Simulation summary

Calculations on TaW intermetallic (Cmmm, No. 65) with PBE yield a mean atomic volume of 17.0 Å³/atom.

Calculations on BaZnOS (Cmcm) (-2% uniaxial strain along [100]) with r2SCAN+D3(BJ)-ATM yield a mean atomic volume of 19.1 Å³/atom. Measurements on unstrained BaZnOS (Cmcm) find a volume of 19.47 Å³/atom (240 K, diffraction).

With WC, we obtain for VTa<sub>2</sub>CN<sub>2</sub> (Pm, No. 6) a theoretical bandgap energy of 0.00 eV.

Calculations on Li<sub>4</sub>NiHg<sub>2</sub>Sn intermetallic (R3m, No. 160) with PET-OMat-S (machine-learned potential) yield a G<sub>VRH</sub> of 19.51 GPa, a Young's modulus (Voigt–Reuss–Hill average) of 51.53 GPa, a C<sub>11</sub> of 90.41 GPa, a C<sub>12</sub> of 35.68 GPa, a C<sub>13</sub> of 25.05 GPa and a C<sub>33</sub> of 80.62 GPa.

Calculations on an atomically thin sheet of GaTe (gallium telluride) (strained +1.5% along both in-plane axes) with SevenNet-l3i5+D3(BJ) (machine-learned potential) (remark: without LO-TO splitting) yield a highest-frequency Γ mode without LO–TO splitting of 256 cm⁻¹.

Calculations on Mo<sub>3</sub>Si<sub>5</sub>C<sub>8</sub> (P3m1, No. 156) (+1% (10-10) biaxial strain) with LDA yield a density of states within about 0.4 eV of the Fermi energy of 0.391 states/eV per atom, a strain energy per atom of 2.245 meV atom⁻¹ and an average in-plane normal stress (+ tensile, − compressive) of 4.213 GPa.

With LDA, we obtain for Al<sub>3</sub>As<sub>2</sub>Sb (I-4m2, No. 119) (+2% (001) biaxial strain, out-of-plane dimension fixed) a strain energy per atom of 8.869 meV atom⁻¹ and an average in-plane normal stress (+ tensile, − compressive) of 2.810 GPa.

With GLLB-SC, we obtain for zinc blende aluminum phosphide (F-43m, No. 216) (+1.6% (111) biaxial strain) a m<sub>h</sub>* (harmonic average over directions) of 0.393 m₀.

Calculations on TaSiC<sub>2</sub> (P6<sub>3</sub>mc, No. 186) with PET-OMAD-S (machine-learned potential) yield a mean atomic volume of 12.2 Å³/atom.

Calculations on tantalum niobium nitride (Ta<sub>5</sub>NbN<sub>3</sub>) (Cm, No. 8) (-1% (001) biaxial strain) with r2SCAN yield a theoretical bandgap energy of 0.00 eV.

Calculations on InGaAlAs3 (P3m1) with PBE (remark: doubtful) yield a C<sub>44</sub> of 29.42 GPa, a Poisson's ratio (Voigt–Reuss–Hill average) of 0.275, a Vickers hardness (empirical model) of 4.602 GPa, a polycrystalline longitudinal sound velocity of 4.576 km s⁻¹, a transverse sound velocity v<sub>t</sub> of the polycrystalline aggregate of 2.549 km s⁻¹ and a θ<sub>D</sub> from elastic constants of 286.2 K.

Calculations on MoPb<sub>2</sub> intermetallic (P6<sub>2</sub>22, No. 180) with LDA yield a softest optical mode frequency at q = 0 (negative if unstable) of 52.53 cm⁻¹.